How well do first-principles methods describe cubic CsPbCl3?

### Lattice constant a
| source | value | notes |
|---|---|---|
| HSE06+D3 | 5.627 Å | calculated |
| PBE | 5.731 Å | calculated |
| HSE06 | 5.696 Å | calculated |
| MS2 | 5.659 Å | calculated |
| r2SCAN | 5.674 Å | calculated |
| vdW-DF3-opt2 | 5.636 Å | calculated |
| r²SCAN+D3 | 5.643 Å | calculated |
| r²SCAN-L | 5.665 Å | calculated |
| r²SCAN+D4 | 5.654 Å | calculated |
| PBE0 | 5.705 Å | calculated |
| r²SCAN0 | 5.67 Å | calculated |
| RPBE | 5.859 Å | calculated |
| LDA | 5.522 Å | calculated |
| PBEsol | 5.613 Å | calculated |
| lab | 5.605 Å | diffraction |

### Longitudinal speed of sound
| source | value | notes |
|---|---|---|
| PET-OMAD-S (machine-learned potential) | 3.032 km/s | calculated |
| vdW-DF2 | 3.246 km/s | calculated |
| MACE-MPA-0 (machine-learned potential) | 2.979 km/s | calculated |
| PBE | 2.963 km/s | calculated |
| PET-OMAD-S+D3(BJ) (machine-learned potential) | 3.002 km/s | calculated |
| PBEsol | 3.04 km/s | calculated |
| MS2 | 3.077 km/s | calculated |
| r²SCAN+rVV10 | 3.15 km/s | calculated |
| r²SCAN+D3(BJ) | 3.138 km/s | calculated |
| r2SCAN | 3.101 km/s | calculated |
| SCAN | 3.177 km/s | calculated |
| LDA | 3.156 km/s | calculated |
| PBE+D3 | 3.258 km/s | calculated |
| PET-OMat-S (machine-learned potential) | 2.961 km/s | calculated |
| lab | 2.594 km/s | cubic perovskite, 323 K, isotropic Hill average from single-crystal constants, pulse ultrasonic elastic constants |

### Poisson's ratio
| source | value | notes |
|---|---|---|
| PBE0 | 0.311 | calculated |
| HSE06 | 0.311 | calculated |
| PBE | 0.312 | calculated |
| r²SCAN+rVV10 | 0.318 | calculated |
| BEEF-vdW | 0.3 | calculated |
| r2SCAN | 0.315 | calculated |
| PBEsol | 0.324 | calculated |
| SCAN | 0.315 | calculated |
| LDA | 0.338 | calculated |
| optB86b-vdW | 0.316 | calculated |
| vdW-DF2 | 0.319 | calculated |
| PET-OMAD-S (machine-learned potential) | 0.327 | calculated |
| r²SCANh | 0.313 | calculated |
| vdW-DF3-opt2 | 0.319 | calculated |
| lab | 0.373 | cubic perovskite, 323 K, Hill average of single-crystal constants, pulse ultrasonic elastic constants |